Compound & Space group & System & Method & Result & measured \\
\hline
CsRbMg2Sb2 & P4mm, No. 99 & - & LDA (VWN) & theoretical direct gap Eg,dir 0.963 eV & - \\
MgCd2PbSSe3 & Pm & - & optB88-vdW & mean atomic volume 28.9 Å³/atom & - \\
Tl2CdZnF6 & Fm-3m, No. 225 & - & PET-MAD-S 1.6 (machine-learned potential) & arithmetic mean of the Voigt and Reuss shear moduli 24.17 GPa; Hill-averaged Young's modulus 65.64 GPa; C11 126.3 GPa; C12 52.39 GPa; C44 18.06 GPa; Hill-averaged Poisson ratio 0.358 & - \\
Sr2MgBi2 & Cmc21, No. 36 & - & r2SCAN & mean atomic volume 36.0 Å³/atom & - \\
LuPd2Si2 & I4/mmm, No. 139 & - & r2SCAN & phonon-limited in-plane resistivity ρab at 300 K 22.59 micro-ohm cm; e-ph resistivity at 300 K (I ∥ c) 9.485 micro-ohm cm; total EPC strength λ 0.419; electronic MFP λe (T = 300 K) 7.704 nm & - \\
spinel nickel germanate & - & under biaxial strain of +1% in the (001) plane & r2SCAN+rVV10 & total magnetic moment per atom 0.57 μB per atom & - \\
KMg2BO3Br2 & R32, No. 155 & - & MS1 & electron band mass 0.47 m_0 & - \\
Cu2ZnI4 & I-42m, No. 121 & uniaxially strained by +2% along [100] & r2SCAN & unit-cell parameter c 11.82 Å; mass density 5.260 g/cc; average nearest-neighbor distance 2.620 Å; minimum first-shell distance around I 2.618 Å; longest center-to-vertex distance in the I coordination polyhedron 2.632 Å; mean lateral strain ε_lat -0.662 % & - \\
TiRhAs & F-43m, No. 216 & uniaxially strained by -1% along [111] & PBEsol & mean atomic volume 16.4 Å³/atom & unstrained TiRhAs (Pnma): volume 14.88 Å³/atom (diffraction) \\
CsSnTeS2 & P1, No. 1 & - & PBEsol & mean atomic volume 35.4 Å³/atom & - \\
Ti2TaAl & Fm-3m, No. 225 & - & MACE-MPA-0 (machine-learned potential) & arithmetic mean of the Voigt and Reuss shear moduli 69.38 GPa; Hill-averaged Young's modulus 181.5 GPa; C11 209.2 GPa; C12 132.0 GPa; C44 102.6 GPa; Hill-averaged Poisson ratio 0.308 & - \\
CsIO3 & R3m & on the lattice of RbIO3 & LDA & theoretical direct gap Eg,dir 2.831 eV & unstrained CsIO3 (R3m): band gap 4.2 eV (powder) \\